Simulation summary

When C7H8S (P21) (+1.2% biaxial strain in the (010) plane) is calculated with EV93, the hole eff. mass (directional harmonic avg.) is 5.808 mₑ.
We ran rVV10 on C₈H₁₀ (P2₁/c, No. 14) (at 3 GPa) (remark: doubtful) and found that its hole eff. mass (directional harmonic avg.) is 3.538 mₑ.
Experimentally, V2O5 (Pmmn) has a volume of 12.91 Å³/atom (diffraction). When α-V₂O₅ (Pmmn, No. 59) is calculated with r²SCAN+D3(BJ) (remark: doubtful: it relaxed to a cell whose proportions differ from the given one's by over 8%), the average volume per atom is 12.3 Å3/atom.
As measured, unstrained PbHfO3 (perovskite, Pbam) has a band gap of 3.4 eV (optical measurement). When PbHfO3 (Ima2) (+4.5% shear strain between [001] and [010]) is calculated with HSE06, the calculated direct gap Eg,dir is 3.496 eV, the hole eff. mass (directional harmonic avg.) is 1.296 mₑ, the strain energy Es is 4.549 meV/atom and the shear stress τ is 2.115 GPa.
We ran r²SCAN+rVV10 on Cr₂N (I4₁/amd, No. 141) and found that its density of states N(E) averaged over approximately EF ± 0.2 eV is 0.964 states/eV per atom.
We ran PBEsol on Ca₂CoPtN (P4/mmm, No. 123) and found that its average volume per atom is 16.8 Å3/atom.
We ran PBEsol on B4BiAsSb2 (Amm2) (-1.6% biaxial strain in the (001) plane) and found that its calculated electronic band gap is 0.29 eV.
When Cu₂BiMnSe₄ (I4̄2m, No. 121) is calculated with LDA, the magnetic moment is 0.50 μB/atom.
We ran r²SCAN+D3(BJ) on ZnS2C2Se6F6 (R-3) (at 8 GPa) and found that its relative volume change is -20.82 %.
We ran CHGNet 0.3.0 (machine-learned potential) on La3Cu2O7 (I4/mmm) and found that its polycrystalline shear modulus in the Voigt-Reuss-Hill approximation is 45.85 GPa, its Hill Young's modulus EH is 125.1 GPa, its single-crystal elastic constant C11 is 233.2 GPa, its single-crystal elastic constant C12 is 104.1 GPa, its single-crystal elastic constant C13 is 119.1 GPa and its single-crystal elastic constant C33 is 229.6 GPa.
We ran CHGNet 0.3.0+D3(BJ) (machine-learned potential) on C₂₂H₁₈O₂ (P1̄, No. 2) (at 1 GPa) (remark: doubtful: it relaxed to a cell whose proportions differ from the given one's by over 8%) and found that its wavenumber of the lowest-lying optical phonon at the Brillouin zone centre (negative if imaginary) is 33.57 cm⁻¹.
We ran M06-SX on Y₄N₂STeSe (P1, No. 1) and found that its calculated electronic band gap is 2.03 eV.
When MnFeCo2Pt6 (P21/m) is calculated with r²SCAN (remark: not the ground state), the magnetic moment is 1.33 μB/atom.
We ran r²SCAN on InAl₄N₂P₃ (R3m, No. 160) (+2% biaxial strain in the (0001) plane) and found that its calculated electronic band gap is 0.34 eV.
When Ti₂AlC MAX phase (+1% uniaxial strain along [0001]) is calculated with HSE06, the average volume per atom is 13.8 Å3/atom.
We ran PBEsol on RbPbRhF6 (F-43m) (at 6 GPa) and found that its average volume per atom is 13.3 Å3/atom.